NbWCN in P3m1, #156, at p = 6 GPa by SevenNet-0 (machine-learned potential) => V/N 11 Å³ per atom
FeB-type MnB by DFT-PBEsol => total magnetic moment per atom 0.9 Bohr magnetons per atom [measured: saturation moment per atom = 0.9182 μB (powder, magnetometry)]
CsPo in Fm3̄m, #225 by r2SCAN+SOC => DOS within ~0.2 eV of EF 2.353 states/eV per atom, average electron speed at the Fermi level 1.494 10⁵ m/s
Mo6Al7 in R-3m, +2% uniaxial strain along [0001] by DFT (LDA) => DOS within ~0.4 eV of EF 0.593 states/eV per atom